Simulation summary

When Au3Li7 (C2/m, monoclinic) is calculated with PBEsol, the cell volume per atom is 14.9 Å³ per atom.
We ran EAM (force field) on PdNi7 (P-6m2, hexagonal) and found that its cell volume per atom is 11.6 Å³ per atom.
We ran GFN1-xTB (tight binding) on rock-salt InP (Fm-3m) (at 1 GPa) and found that its cell volume per atom is 19.9 Å³ per atom. In the lab, InP (F-43m) at ambient pressure shows a volume of 25.27 Å³/atom (diffraction).
We ran PET-OMAD-S (machine-learned potential) on ZrGe (P63/mmc) (started as NiAs type) and found that its cell volume per atom is 20.7 Å³ per atom.
We ran MS-B86bl on NbRuGe (P-6m2, hexagonal) and found that its cell volume per atom is 15.2 Å³ per atom.
When Eu3SnZnTe5 (R3m, rhombohedral) is calculated with r²SCAN, the cell volume per atom is 32.4 Å³ per atom.
When C4H5N3O2 (P1, triclinic) (under 3 GPa) is calculated with PET-OMat-S+D3(BJ) (machine-learned potential) (remark: doubtful: it relaxed to a cell whose proportions differ from the given one's by over 8%), the cell volume per atom is 8.2 Å³ per atom. As measured, C4H5N3O2 (P1) at ambient pressure has a volume of 9.69 Å³/atom (105 K, diffraction).
When W2Re2S5Te3 (P3m1) (+1% biaxial strain in the (0001) plane) is calculated with SCAN+rVV10, the cell volume per atom is 20.2 Å³ per atom.